Computed values

- antifluorite potassium hexachlororhenate: HSE06 (remark: not the ground state) heat of formation -1.4 eV atom⁻¹; vs measured: formation enthalpy -1333 kJ/mol
- tetragonal CaFe<sub>2</sub>Si<sub>2</sub> [I4/mmm, #139], under uniaxial strain of -2% in the [001] direction: HSE06 magnetic moment 0.5 Bohr magnetons per atom
- LaNb2Al4 [I4/mmm]: MVS DOS within ~0.2 eV of E<sub>F</sub> 0.760 states/eV per atom
- Co3Ni [R-3m], -3% biaxial strain in the (0001) plane: MACE-MPA-0 (machine-learned potential) energy relative to the unstrained structure 31.29 meV atom⁻¹, half-trace of the in-plane stress tensor (compression negative) -16.66 GPa
- tetragonal MnFeCo<sub>3</sub>Ni<sub>3</sub> [P4mm, #99]: LDA (remark: doubtful: it includes the strain energy of another functional's geometry) heat of formation 0.0 eV atom⁻¹
- Mg2GdAu [I4/mmm]: PBEsol+U average volume per atom 20 A^3/atom
- In4Te2SeS [R3m], +0.75% biaxial strain in the (0001) plane: rVV10 average volume per atom 33 A^3/atom
- Na2InH5 [P4/mmm]: PET-OMAD-S (machine-learned potential) lowest optical phonon frequency at Γ (imaginary shown as negative) -406.1 cm⁻¹
- orthorhombic Nb<sub>5</sub>B<sub>6</sub> [Cmmm, #65], biaxial ε<sub>∥</sub> = -2.4%, (100) plane: PBEsol DOS within ~0.4 eV of E<sub>F</sub> 0.257 states/eV per atom, energy relative to the unstrained structure 25.07 meV atom⁻¹, half-trace of the in-plane stress tensor (compression negative) -16.54 GPa
- CaIn2BaCl6 [R3]: HSE06 average volume per atom 35 A^3/atom
- trigonal HgAsP [P3m1, #156]: vdW-DF3-opt1 lowest optical phonon frequency at Γ (imaginary shown as negative) 16.04 cm⁻¹
- rhombohedral In<sub>2</sub>BiSe [R-3m, #166]: r2SCAN+D4 Fermi-surface average of v<sub>F</sub> 9.637 10⁵ m/s
- monoclinic Sc<sub>2</sub>Fe<sub>7</sub> [C2/m, #12]: PBEsol spin polarization near the Fermi level 11.68 %, largest on-site spin moment 2.236 μB
- cubic BaWSe<sub>3</sub> [Pm-3m, #221]: PET-OMat-S (machine-learned potential) heat of formation -0.7 eV atom⁻¹
- orthorhombic MgHfTiO<sub>5</sub> [Cmc2<sub>1</sub>, #36]: DD-RSH-CAM theoretical E<sub>gap</sub> 6.5 eV
- Ti2TaMn [I4/mmm]: PET-OMat-S (machine-learned potential) (remark: without LO-TO splitting) top zone-centre optical mode 267 cm⁻¹
- Mg2C [Fm-3m], -1% uniaxial strain along [111]: PBEsol+D3(BJ) average volume per atom 13 A^3/atom
- rhombohedral YGa<sub>3</sub>B<sub>4</sub>O<sub>12</sub> [R32, #155], under 16 GPa pressure: r2SCAN average volume per atom 9 A^3/atom
- La2LuScGa4 [P4/mmm]: PET-OMAD-S (machine-learned potential) B<sub>0</sub> 66 GPa
- C3HClO3 [P21/c]: r2SCAN+D3(BJ) heat of formation -0.6 eV atom⁻¹
- orthorhombic Au2TeS [No. 36]: MACE-MPA-0 (machine-learned potential) average volume per atom 26 A^3/atom
- orthorhombic Cu<sub>2</sub>CoS<sub>3</sub> [Pmmn, #59], under uniaxial strain of +0.5% in the [001] direction: r2SCAN average volume per atom 18 A^3/atom
- rhombohedral Ga<sub>4</sub>B<sub>3</sub>As<sub>7</sub> [R3m, #160], biaxial ε<sub>∥</sub> = +2%, (0001) plane: r2SCAN average volume per atom 19 A^3/atom
- tetragonal Li<sub>2</sub>CaNb<sub>2</sub>O<sub>7</sub> [I4/mmm, #139]: SevenNet-0 (machine-learned potential) elastic modulus C<sub>44</sub> 58.01 GPa, Poisson's ratio ν<sub>H</sub> in the Hill approximation 0.241, isotropic aggregate V<sub>P</sub> 6.750 km s⁻¹, transverse acoustic velocity v<sub>T</sub> in polycrystalline form 3.941 km s⁻¹, Debye temperature from elastic constants 564.7 K
- monoclinic Ca<sub>2</sub>MoO<sub>5</sub> [C2, #5], biaxial ε<sub>∥</sub> = -2.25%, (001) plane: PBEsol0 theoretical E<sub>gap</sub> 5.3 eV
- Cu2ZnSnSe2Te2 [C2], +1.5% uniaxial strain along [001]: PBEsol DOS within ~0.2 eV of E<sub>F</sub> 0.083 states/eV per atom, energy relative to the unstrained structure 0.699 meV atom⁻¹, uniaxial normal stress (compression negative) 0.620 GPa
- orthorhombic MgVO<sub>3</sub> [Cmcm, #63], +2.4% (100) biaxial strain, out-of-plane dimension fixed: LDA largest on-site spin moment 0.980 μB
- γ-tellurium dioxide [P2<sub>1</sub>2<sub>1</sub>2<sub>1</sub>, #19]: rVV10 (remark: doubtful: it relaxed to a cell whose proportions differ from the given one's by over 8%) average volume per atom 16 A^3/atom; vs measured: volume 15.23 Å³/atom (diffraction)
- NbO [Pm-3m]: r2SCAN average volume per atom 13 A^3/atom; vs measured: volume 12.44 Å³/atom (diffraction)
- tetragonal Ag<sub>3</sub>AuIn<sub>8</sub> [I4/m, #87]: PET-MAD-S 1.6 (machine-learned potential) B<sub>0</sub> 55 GPa
- LaCoGe3 [I4mm]: PBEsol+DMFT maximum dynamically screened moment of a d shell in the paramagnetic state 0.102 μB, largest unscreened (instantaneous) d-shell local moment 1.369 μB, quasiparticle mass enhancement factor m*/m<sub>b</sub> 1.134
- tetragonal Nb<sub>2</sub>AuAl [I4/mmm, #139]: rSCAN heat of formation -0.4 eV atom⁻¹